First-principles data

L11 PtAg (space group R-3m) by EAM (force field) => volume per atom 15.3 A^3/atom
Mg2SiAl2 (space group P2/m) by r2SCAN => volume per atom 17.8 A^3/atom
orthorhombic CaPb<sub>2</sub>Te<sub>3</sub> (space group Immm) by r2SCAN => volume per atom 34.3 A^3/atom
HgBiAs (space group R3m) by PET-OMAD-S (machine-learned potential) => volume per atom 27.3 A^3/atom
Y2CdAg (space group Fm-3m) by PET-OMAD-S (machine-learned potential) => volume per atom 24.0 A^3/atom
tetragonal CaLaSeTe (space group P4mm), (4,4) superlattice by r2SCAN => volume per atom 30.6 A^3/atom
cubic Ag<sub>4</sub>FeHf (space group F-43m) by PBEsol => volume per atom 17.3 A^3/atom
Li2RuIrNi2Ga2 (space group P-4m2), 2 + 2 superlattice by PBEsol => volume per atom 12.0 A^3/atom
tetragonal AgPd<sub>2</sub>Zn (space group P4/mmm) by MACE-MPA-0 (machine-learned potential) => volume per atom 15.6 A^3/atom
orthorhombic CdMgTe<sub>2</sub> (space group Pmmn), (4,4) superlattice by PBEsol => volume per atom 26.3 A^3/atom
LaPdAlGa (space group Amm2), 1 + 1 superlattice by PET-MAD-S 1.6 (machine-learned potential) => volume per atom 21.5 A^3/atom
ScInO3 (space group R3c) by MACE-MPA-0 (machine-learned potential) => volume per atom 12.6 A^3/atom
orthorhombic BiGd<sub>4</sub>O<sub>4</sub>Sb (space group Pmmn), (2,2) superlattice by r2SCAN => volume per atom 20.5 A^3/atom
L12 PbPt<sub>3</sub> (space group Pm-3m) by PET-OMat-S (machine-learned potential) => volume per atom 17.6 A^3/atom [lab value: volume = 16.71 Å³/atom (diffraction)]
Cs5KSb2 (space group P-6m2) by PET-OMat-S (machine-learned potential) => volume per atom 55.4 A^3/atom
Hf2Zr2C2SeS (space group P-6m2), 1 + 1 superlattice by r2SCAN => volume per atom 15.7 A^3/atom
monoclinic LiPSSe (space group Pm) by PET-MAD-S 1.6 (machine-learned potential) => volume per atom 19.6 A^3/atom
monoclinic Al<sub>2</sub>Mg<sub>2</sub>Zn (space group P2/m) by PBEsol => volume per atom 18.2 A^3/atom
CuSiAsS (space group R3m) by MACE-MPA-0 (machine-learned potential) => volume per atom 19.4 A^3/atom
MnP-type palladium monogermanide (space group Pnma) by PBEsol => volume per atom 15.8 A^3/atom [lab value: volume = 15.75 Å³/atom (diffraction)]
monoclinic Co<sub>2</sub>S<sub>2</sub>SeTe (space group Pm), (1,1) superlattice by r2SCAN (remark: doubtful: the cells may be in different spin or electronic states, so their differences needn't come from the stated change) => volume per atom 16.7 A^3/atom
Ta3Te (space group Pm-3n) by PBEsol => volume per atom 18.0 A^3/atom
orthorhombic InSiSr<sub>2</sub> (space group Amm2) by r2SCAN => volume per atom 32.1 A^3/atom
monoclinic BiSbSe<sub>2</sub>Te<sub>2</sub> (space group C2/m), (2,2) superlattice by PET-MAD-S 1.6 (machine-learned potential) => volume per atom 34.4 A^3/atom